First-principles data

We ran r2SCAN+rVV10 on Tl2SiTe4(001) [Pnma, No. 62] (remark: perhaps lowered by a distortion) and found that its surface energy per unit area is 0.3 J/m^2.

When Ba2NiUO6 [Fm-3m, No. 225] is calculated with r2SCAN+U, the bulk modulus B0 is 125 GPa.

We ran Boltzmann equation in r2SCAN+U on CuBe2CoO4 [P-3m1, No. 164] (temperature: 300) and found that its average lattice thermal conductivity at 300 K (r2SCAN+U) is 123.3 W/(m K), its lowest directional κL at 300 K (r2SCAN+U, phonon BTE) is 61.76 W/(m K), its r2SCAN+U Boltzmann-transport phonon thermal conductivity anisotropy factor (highest/lowest direction) at T = 300 K is 2.49, its average phonon linewidth-to-frequency ratio at 300 K from the Boltzmann transport equation with r2SCAN+U is 0.51 % and its κC/(κP + κC) at T = 300 K (r2SCAN+U phonon BTE) is 0.14 %.

When PbLa2Te4 [I-42d, No. 122] is calculated with optB86b-vdW, the E_form is -1.3 eV atom⁻¹.

When KMn3 [P6_3/mmc, No. 194] is calculated with r2SCAN, the E_form is 0.6 eV atom⁻¹.

As measured, Ga (Cmcm) has a volume of 18.68 Å³/atom (257 K, diffraction). When Ga [Cmmm, No. 65] is calculated with r2SCAN, the mean atomic volume is 18 Å³ per atom.

When ScAlN2 [Pna21] is calculated with r2SCAN, for one domain at 0 K, the unsigned longitudinal piezoelectric modulus d in the c direction is 48.3 pC/N.

We ran r2SCAN+U on CuBe4CoO6 [R3m, No. 160] and found that its bulk modulus B0 is 216 GPa.

Experiment gives AgNbO3 (phase not stated) a density of 6.8 g/cm³ (theoretical (X-ray) density). We ran r2SCAN on AgNbO3 [R3c] and found that its crystallographic density Dx is 6.73 g/cm³, its energy relative to the most stable decomposition products is 15 meV atom⁻¹ and its atomisation energy per atom is 5.64 eV atom⁻¹.

When AgBiTe3 [R-3m, No. 166] is calculated with r2SCAN+D4, the E_form is -0.1 eV atom⁻¹.

When Bi2AsS2 [C2/m] is calculated with r2SCAN, the λ (r2SCAN, 0.1 holes/atom) is 0.74, the logarithmic average phonon frequency ω_log at 0.1 holes per atom in r2SCAN is 7.4 meV, the superconducting critical temperature Tc at a hole doping of 0.1 per atom (anisotropic theory, r2SCAN) is 3.5 K and the r2SCAN superconducting transition temperature at a doping of 0.1 holes per atom is 3.0 K.

We ran r2SCAN+U on Lu2MoO6(013) [P2/c, No. 13] and found that its IP is 6.5 eV.

We ran r2SCAN on LaAgZnTeO6 [P2_1, No. 4] and found that its G-modulus is 43 GPa and its E-modulus is 117 GPa.

When Ca3Sc4O8 [C2/m, No. 12] is calculated with r2SCAN, the computed electronic band gap is 0.0 eV.

We ran DD-r2SCANH with spin-orbit coupling on RbTaS2 [P6_3/mmc, No. 194] and found that its computed electronic band gap is 1.2 eV.

We ran Boltzmann equation in r2SCAN on NaAgIn2Se4 [R-3m, No. 166] (temperature: 300) and found that its direction-averaged lattice contribution to the thermal conductivity at 300 K from Boltzmann transport theory at the r2SCAN level is 0.90 W/(m K), its κ_lat along the lowest-conductivity axis (T = 300 K, BTE, r²SCAN) is 0.51 W/(m K), its ratio of κL in the most conductive direction to that in the least conductive at 300 K (Boltzmann transport, r²SCAN) is 2.16, its average relative linewidth ⟨Γ/ω⟩ at 300 K from the r2SCAN phonon Boltzmann equation is 7.47 % and its relative coherence contribution to the lattice thermal conductivity at 300 K (BTE, r2SCAN) is 34.63 %.

We ran r2SCAN on gallogermanate bromide sodalite (Na4Ga3Ge3O12Br) and found that its crystallographic density Dx is 3.40 g/cm³, its energy relative to the most stable decomposition products is -12 meV atom⁻¹ and its atomisation energy per atom is 4.59 eV atom⁻¹.

We ran r2SCANh on SrHgTi2O6 [P42mc] and found that its net magnetic moment μ is 0.0 μB per atom.

As measured, HgTe (F-43m) has a volume of 33.50 Å³/atom (diffraction). When cinnabar HgTe [P3121] is calculated with r2SCAN+rVV10, the mean atomic volume is 31 Å³ per atom.

We ran r2SCAN on wolframite-type ScTaO4 [P2/c] and found that its E_form is -3.5 eV atom⁻¹.

We ran r2SCAN on Li5Mg2AlP4 [I-42m, No. 121] and found that its G-modulus is 46 GPa and its E-modulus is 109 GPa.

When NaBaMgGeN3 [C2/m, No. 12] is calculated with r2SCAN, the crystallographic density Dx is 4.82 g/cm³, the energy relative to the most stable decomposition products is 14 meV atom⁻¹ and the atomisation energy per atom is 3.92 eV atom⁻¹.

We ran r2SCAN on Be3Nb2N4 [P-6m2, No. 187] and found that its E_form is -1.3 eV atom⁻¹.

We ran Ziman's formula (on r2SCAN's electron-phonon coupling, with PBEsol's spin-orbit correction) on MgHfH4 [R-3m] (spin-orbit: if heavy) and found that its r2SCAN phonon-limited temperature coefficient of resistivity α at 300 K with any correction for spin-orbit coupling is 0.420 % per K.